Computed values

InK<sub>2</sub>CsCl<sub>6</sub> in No. 146, +1% biaxial strain in the (0001) plane by HSE06+BSE → binding energy E<sub>b</sub> of the lowest-energy direct exciton 1.999 eV, lowest bright exciton energy 3.779 eV, refractive index at 589 nm including excitonic effects 1.732
Ni<sub>4</sub>VNb<sub>3</sub> in No. 107 by GGA-PBEsol → volume 14 A^3/atom
W<sub>2</sub>GaAlSc<sub>2</sub>O<sub>12</sub> in No. 147 by TPSS (remark: doubtful: it includes the strain energy of another functional's geometry) → E<sub>f</sub> -2.5 eV atom⁻¹
ScNi2In in Fm-3m by r²SCAN → volume 15 A^3/atom
SnSi<sub>2</sub>CGe<sub>2</sub> in No. 119 by HSE06 → calculated E<sub>g</sub> 0.0 eV
Co2FeSi in Fm-3m, +2.25% biaxial strain in the (001) plane, other dimensions held by HSE06 → softest optical mode frequency at q = 0 (negative if unstable) 225.9 cm⁻¹
HfSn2S4Se2 in Cm by rVV10 (remark: doubtful: the gap is so narrow that the bands may be inverted) → electron effective mass 0.80 m0
Ti2W2Ru in I4/mmm by GGA-PBEsol → K<sub>0</sub> 234 GPa
Co<sub>2</sub>ZrP<sub>2</sub> in No. 164, at 4.5 GPa by WC → volume 13 A^3/atom
HfTiIr2Zn2Ga2 in P-4m2 by GGA-PBEsol → volume 15 A^3/atom
CuBa<sub>2</sub>O<sub>2</sub>F in No. 166 by HSE06 → calculated E<sub>g</sub>^dir 3.922 eV
AgCuTi<sub>4</sub>Zr<sub>2</sub>N<sub>2</sub> in No. 139 by GGA-PBEsol → polycrystalline transverse sound velocity 3.731 km s⁻¹, elastic Debye temperature θ<sub>D</sub> 505.4 K
SnCa<sub>2</sub>GeSe<sub>4</sub> in No. 10, -0.75% biaxial strain in the (001) plane by LDA → calculated E<sub>g</sub>^dir 0.835 eV
CuNiBa<sub>2</sub> in No. 160, on the lattice of Ba2PtCu by LDA → N(E) within ~0.2 eV of E<sub>F</sub> 0.951 states/eV per atom, Fermi velocity averaged over the Fermi surface 2.910 10⁵ m/s
AuBa<sub>2</sub>N in No. 166, on the lattice of Sr2AuN by r²SCAN → calculated E<sub>g</sub> 0.5 eV
chalcopyrite SnZnAs<sub>2</sub> by LDA → softest optical mode frequency at q = 0 (negative if unstable) 60.93 cm⁻¹
corundum-type V<sub>2</sub>O<sub>3</sub> in No. 167, +0.8% uniaxial strain along [0001] by GGA-PBEsol → net spin moment 0.4 μB/atom
AlPdRhZr in No. 216 by LDA → N(E) within ~0.2 eV of E<sub>F</sub> 0.672 states/eV per atom, Fermi velocity averaged over the Fermi surface 3.971 10⁵ m/s
Cd2Ge2AsP3 in C2 by PET-MAD-S 1.6 (machine-learned potential) → softest optical mode frequency at q = 0 (negative if unstable) 60.78 cm⁻¹
RuFrCl<sub>4</sub>F<sub>2</sub> in No. 2 by LDA (remark: not the ground state; doubtful: the gap is so narrow that the bands may be crossed or inverted) → calculated E<sub>g</sub> 0.0 eV
BeMnGeSiAs<sub>4</sub> in No. 82 by SevenNet-0 (machine-learned potential) → softest optical mode frequency at q = 0 (negative if unstable) 72.38 cm⁻¹
ZnSiO<sub>3</sub> ilmenite by HSE06 → calculated E<sub>g</sub> 6.0 eV
CsS in No. 187 by LDA → volume 34 A^3/atom; vs experiment: CsS (Immm): volume = 43.97 Å³/atom (diffraction)
In2Mg in I4/mcm by HSEsol → calculated E<sub>g</sub> 0.0 eV